First-principles data

When As2O3 (R-3c) is calculated with HSE06, the calculated band-gap energy is 4.1 eV. Experiment gives As2O3 (monoclinic, P21/c) a band gap of 4.0 eV. We ran r2SCAN on D022 VNi3 (I4/mmm) and found that its magnetization M is 0.0 μB per atom. When ZrNiAl-type ScRuSi is calculated with PBEsol, the magnetization M is 0.0 μB per atom. We ran r2SCAN on Mo<sub>3</sub>N<sub>2</sub> (P6<sub>3</sub>/mmc) and found that its modulus of rigidity (G) is 137 GPa and its Young's modulus is 363 GPa. When Cd<sub>2</sub>In<sub>2</sub>Te<sub>5</sub> (C2) is calculated with r2SCAN+rVV10, the magnetization M is 0.0 μB per atom. When Li<sub>2</sub>Ca<sub>2</sub>MgSn<sub>2</sub>Te<sub>6</sub> (R3m) is calculated with r2SCAN, the ΔE<sub>f</sub> is -1.1 eV atom⁻¹. We ran r2SCAN+rVV10 on RuP<sub>4</sub>O<sub>11</sub> (P2<sub>1</sub>/c) and found that its mass density is 3.32 g/cc and its E<sub>coh</sub> is 5.25 eV atom⁻¹. We ran r2SCAN+U on NaGdZn₆Ni₁₂O₃₂ (Cm) and found that its ΔE<sub>f</sub> is -1.1 eV atom⁻¹. We ran RPBE on the (0001) facet of Hf<sub>3</sub>TlB<sub>5</sub> (P-6m2) (remark: on (0001), next to Tl) and found that its RPBE energy barrier for dissociative chemisorption of H<sub>2</sub>(g) is 1.98 eV, its E<sub>TS</sub> for H<sub>2</sub> dissociation in RPBE is 1.98 eV and its RPBE energy of H<sub>2</sub> fragments coadsorbed on neighboring sites is 1.52 eV. When LaZnAsO (P6<sub>3</sub>mc) is calculated with HSE06, the calculated minimum direct band gap is 1.82 eV and the calculated electronic band gap E<sub>g</sub> with SOC included is 1.73 eV. In experiments on LaZnAsO (phase not stated), the band gap is 1.5 eV (approximate). In experiments on LaZnAsO (tetragonal ZrCuSiAs-type, P4/nmm), the band gap is 1.5 eV (quoted from earlier work). When NaRhRuO<sub>4</sub> (Pnma) is calculated with r2SCAN, the magnetization M is 0.0 μB per atom. When rocksalt ZrC (Fm-3m) is calculated with LDA, the bulk modulus is 248 GPa. Experiment gives it a bulk modulus of 223 GPa (cubic, 293 K, polycrystal average from single-crystal data). When rutile ZnF<sub>2</sub> is calculated with r2SCAN+rVV10, the magnetization M is 0.0 μB per atom. We ran rev-vdW-DF2 on Bi<sub>2</sub>TeS<sub>2</sub> (P3m1) and found that its mass density is 6.98 g/cc and its signed distance to the hull of all other phases (positive above) is 19 meV/atom. We ran r2SCAN+rVV10 on NdHTe (P4/nmm) and found that its mass density is 7.12 g/cc and its signed distance to the hull of all other phases (positive above) is 113 meV/atom. We ran r2SCAN on AcRhGe3 (I4mm) and found that its magnetization M is 0.0 μB per atom. When ZrSn<sub>2</sub> (Cmcm) is calculated with r2SCAN, the average volume per atom is 23 Å³ per atom. When Mn2InSbO6 (P-1) is calculated with r2SCAN+U, the average volume per atom is 13 Å³ per atom. When the (113) facet of AcNi<sub>2</sub>As<sub>2</sub> (Pnma) (spin polarization neglected) is calculated with PBEsol, the work function φ is 3.8 eV. We ran r2SCAN+rVV10 on InAlSe<sub>3</sub> (P6<sub>1</sub>) and found that its mass density is 4.73 g/cc, its signed distance to the hull of all other phases (positive above) is -13 meV/atom and its E<sub>coh</sub> is 3.74 eV atom⁻¹. When the (11-20) facet of Ca<sub>4</sub>PdO<sub>6</sub> (R-3c) (on: anion) is calculated with r2SCAN, the adsorption energy of atomic hydrogen on a surface anion is -0.84 eV. We ran a learned potential, on slabs that it relaxed and DFT didn't on NaBa<sub>5</sub>As<sub>2</sub>O (I4/mcm) (face: (0 0 1)) and found that its area-weighted surface energy of the Wulff shape (MLIP-relaxed slabs, no DFT relaxation) is 0.47 J m⁻², its relative area of the predominant {hkl} family on the equilibrium crystal shape (ECS), from MLIP-optimized slabs without DFT reoptimization is 34 %, its flatness of the equilibrium crystal shape from slabs relaxed with a machine-learning potential rather than DFT is 1.13, its elongation of the equilibrium crystal shape from slabs relaxed with a machine-learned potential rather than DFT is 1, its equilibrium morphology sphericity (slabs optimised by ML potential, not by DFT) is 0.97 and its area fraction of {001} facets in the Wulff shape (MLIP-relaxed slabs, no DFT relaxation) is 7 %. When Cu<sub>2</sub>Al<sub>2</sub>O<sub>5</sub> (Pna2<sub>1</sub>) is calculated with r2SCAN+U, the ΔE<sub>f</sub> is -2.2 eV atom⁻¹. We ran r2SCAN+rVV10 on PdAuBi (P6<sub>3</sub>/mmc) and found that its average volume per atom is 20 Å³ per atom.